DFT results

| compound | symmetry | case | measured | theory | remark | result |
|---|---|---|---|---|---|---|
| AgCaAsS4 | I-4 | I-4 ordered phase, 78% dissimilar pairs | - | PBEsol | - | average volume per atom 25.3 Å³ per atom |
| Ti2HfC4 | Immm | using the HfTi2B4 cell parameters | - | PBEsol | - | mean NN distance 1.988 Å; avg. 1NN shell distance (C site) 1.841 Å |
| C10H4N4S4 | P2_1/c | external pressure of 6 GPa | C10H4N4S4 (P21/c) at ambient pressure: optical gap 2.61 eV (powder, diffuse reflectance) | HSE06+D3 | - | calculated direct gap E_g,dir 2.046 eV; hole conductivity effective mass (directional harmonic mean) 0.785 m₀ |
| AlGaV2O8 | Cm | on the lattice of AlGaNb2O8 | - | PBEsol | doubtful: two programs disagree under PBEsol | hole conductivity effective mass (directional harmonic mean) 3.042 m₀ |
| C12H10O2 | P2_1/c | - | volume 10.25 Å³/atom (150 K, diffraction) | rVV10 | - | average volume per atom 9.8 Å³ per atom |
| baddeleyite TiO2 | - | +2% axial strain in the [010] direction | unstrained TiO2 (anatase, I41/amd): band gap 3.2 eV | mBEEF | - | calculated band-gap energy 2.70 eV |
| MoLi4Cs2O6 | P-3m1 | - | - | PBEsol | - | lowest zone-center optical phonon frequency (negative if imaginary) -121.3 cm-1 |
| MgRb2Br2Cl2 | I4/mmm | - | - | PET-MAD-S 1.6 (machine-learned potential) | - | modulus of rigidity (Hill average) 11.35 GPa; E_VRH 28.93 GPa; C11 43.49 GPa; C12 13.58 GPa; C13 10.35 GPa; C33 37.39 GPa |
| γ-AlTi | P4/mmm | under +4.5% shear between [110] and [001] | - | v2-sregTM | - | near-Fermi-level density of states (DOS, window half-width ≈ 0.2 eV) 0.873 states/eV per atom; ⟨v_F⟩ 3.761 10⁵ m/s |
| CrZnSi4O10 | P4/ncc | - | - | HSE06 | - | largest single-site spin moment (m_max) 3.327 μB |
| MgZn5S5Se | P3m1 | - | - | SevenNet-l3i5 (machine-learned potential) | - | heat of formation -0.89 eV per atom |
| Sr2Au4AgSn3 | P-4m2 | +1% biaxial strain in the (001) plane | - | PBEsol | - | near-Fermi-level density of states (DOS, window half-width ≈ 0.2 eV) 0.358 states/eV per atom; strain energy per atom 0.848 meV atom⁻¹; mean in-plane stress σ_∥ (positive = tensile) 0.610 GPa |
| demicheleite-(Br) (BiSBr) | Pnma | - | - | rev-vdW-DF2 | - | effective mass of electrons 0.38 m₀ |
| sinoite (Si2N2O) | - | under +2.4% shear between [100] and [010] | - | HSE06 | - | calculated band-gap energy 6.61 eV |
| Co3RhP | Pm-3m | - | - | r²SCAN | - | near-Fermi-level density of states (DOS, window half-width ≈ 0.2 eV) 1.409 states/eV per atom; spin polarization near the Fermi level -81.01 %; C11 287.5 GPa; C12 66.38 GPa; C44 -44.61 GPa; largest single-site spin moment (m_max) 1.647 μB |
| Ba3ScPt4 | P4/mmm | - | - | PBEsol | - | average volume per atom 23.8 Å³ per atom |